DFT results

At the GGA-PBE level, SrTcO<sub>4</sub> (I4<sub>1</sub>/a) shows a total magnetic moment per atom of 0.00 Bohr magnetons per atom.

At the r2SCAN meta-GGA level, LuB (Fm-3m) shows a total magnetic moment per atom of 0.00 Bohr magnetons per atom.

According to r²SCAN+rVV10, Tl<sub>2</sub>AgBSe<sub>4</sub> (Cm) has a total magnetic moment per atom of 0.00 Bohr magnetons per atom.

According to rev-vdW-DF2, Tl<sub>3</sub>Hf<sub>2</sub>Br<sub>9</sub> (P6<sub>3</sub>/m) has a total magnetic moment per atom of 0.00 Bohr magnetons per atom.

At the r2SCAN meta-GGA level, TaIrSi (P-62m) shows a total magnetic moment per atom of 0.00 Bohr magnetons per atom.

According to r²SCAN+rVV10, Cs<sub>2</sub>SrCaBr<sub>6</sub> (C2/m) has a total magnetic moment per atom of 0.00 Bohr magnetons per atom.

According to r2SCAN meta-GGA, LaWRu<sub>4</sub>Ge<sub>3</sub> (P4/mmm) has a total magnetic moment per atom of 0.00 Bohr magnetons per atom.

According to r²SCAN+rVV10, Hf3WN (Cmcm) has a total magnetic moment per atom of 0.00 Bohr magnetons per atom.

At the r²SCAN+rVV10 level, Tl<sub>2</sub>CdSnSe<sub>4</sub> (Cmcm) shows a total magnetic moment per atom of 0.00 Bohr magnetons per atom.

According to r2SCAN meta-GGA, LaCo<sub>2</sub>Ge<sub>2</sub> (I4/mmm) has a total magnetic moment per atom of 0.00 Bohr magnetons per atom.

According to r²SCAN+U+rVV10, TlMnF<sub>4</sub> (P-1) (remark: the magnetic order is undecided) has a total magnetic moment per atom of 0.00 Bohr magnetons per atom.

According to r2SCAN meta-GGA, Nb<sub>3</sub>Co<sub>10</sub>Al<sub>8</sub>Ge<sub>3</sub> (P-4m2) has a total magnetic moment per atom of 0.00 Bohr magnetons per atom.

In experiments on FeGaO3 (orthorhombic Pc2_1n, Pna21), the saturation moment per atom is 0.09 μB (ceramic, 5 K, vibrating sample magnetometry). According to r²SCAN+U, FeGaO3 (R3m) has a total magnetic moment per atom of 0.00 Bohr magnetons per atom.

According to r2SCAN meta-GGA, Na<sub>2</sub>Ag<sub>3</sub>SbO<sub>8</sub> (R-3) has a total magnetic moment per atom of 0.00 Bohr magnetons per atom.

At the r2SCAN meta-GGA level, tetragonal Fe1 N2 U2 (I4/mmm) shows a total magnetic moment per atom of 0.59 Bohr magnetons per atom.

According to r2SCAN meta-GGA, GdPdAs (Pnma) (remark: the magnetic order is undecided) has a total magnetic moment per atom of 2.34 Bohr magnetons per atom.

At the GGA-PBE level, MnFeCo<sub>2</sub>P<sub>2</sub> (Pmn2<sub>1</sub>) shows a total magnetic moment per atom of 0.85 Bohr magnetons per atom.

When Gd3Ni2 (C2/m) is measured, the net moment is 4.2 μB/atom (at 5 K, by magnetisation, on a polycrystal). At the r2SCAN meta-GGA level, Gd<sub>3</sub>Ni<sub>2</sub> (C2/m) shows a total magnetic moment per atom of 4.61 Bohr magnetons per atom.

According to r2SCAN meta-GGA, BaCuSi2O6 (Fmmm) has a total magnetic moment per atom of 0.00 Bohr magnetons per atom.

At the r²SCANh level, NaLiGeF<sub>6</sub> (R3) shows a total magnetic moment per atom of 0.00 Bohr magnetons per atom.

At the r²SCAN+rVV10 level, low-temperature orthorhombic ammonia borane (NH<sub>3</sub>BH<sub>3</sub>) shows a total magnetic moment per atom of 0.00 Bohr magnetons per atom.

At the r2SCAN meta-GGA level, Ce<sub>2</sub>MgSn<sub>4</sub>Bi (I4/mmm) shows a total magnetic moment per atom of 0.00 Bohr magnetons per atom.

At the GGA-PBE level, La<sub>4</sub>O<sub>4</sub>SeS (C2/m) shows a total magnetic moment per atom of 0.00 Bohr magnetons per atom.

When FeSi (phase not stated) is measured, the saturation moment per atom is 0.1 μB (5 K, disordered alloy, per Fe atom, magnetisation measurements). According to r²SCAN+rVV10, epsilon-FeSi (P2<sub>1</sub>3) has a total magnetic moment per atom of 0.52 Bohr magnetons per atom.

At the r2SCAN meta-GGA level, Cs<sub>3</sub>SnF<sub>5</sub> (Amm2) shows a total magnetic moment per atom of 0.00 Bohr magnetons per atom.

At the r2SCAN meta-GGA level, MnFe3N (Pm-3m) shows a total magnetic moment per atom of 2.32 Bohr magnetons per atom.

At the GGA-PBE level, ErPdGa2 (Cmcm) (remark: 4f moments left out) shows a total magnetic moment per atom of 0.00 Bohr magnetons per atom.

At the r²SCAN+U level, Cr2ReO6 (P42/mnm) shows a total magnetic moment per atom of 0.78 Bohr magnetons per atom.

At the r2SCAN meta-GGA level, NiZrS<sub>2</sub> (Pnma) shows a total magnetic moment per atom of 0.00 Bohr magnetons per atom.

According to r²SCAN+rVV10, B<sub>9</sub>O<sub>13</sub>Cl (P2<sub>1</sub>) has a total magnetic moment per atom of 0.00 Bohr magnetons per atom.

According to r²SCAN+U+rVV10, CrO<sub>3</sub> (Ama2) has a total magnetic moment per atom of 0.00 Bohr magnetons per atom.

At the r2SCAN meta-GGA level, SrCu<sub>2</sub>Sn<sub>2</sub> (P4/nmm) shows a total magnetic moment per atom of 0.00 Bohr magnetons per atom.